Calculated properties

At the DFT (PBE) level, LiBiS$_2$ (P4/mmm, No. 123) shows an atomic volume of 21.9 Å3/atom. At the DFT (PBE) level, DyPtBi (F-43m, No. 216) (under biaxial strain of -0.75% in the (001) plane) shows an atomic volume of 25.7 Å3/atom. According to DFT (PBEsol), MgZnTe$_2$ (R3m, No. 160) (at 1 GPa) has an atomic volume of 29.9 Å3/atom. According to DFT (PBEsol), body-centered cubic potassium metal (remark: doubtful) has an atomic volume of 70.7 Å3/atom. Measurements on it find a volume of 72.23 Å³/atom (78 K, diffraction).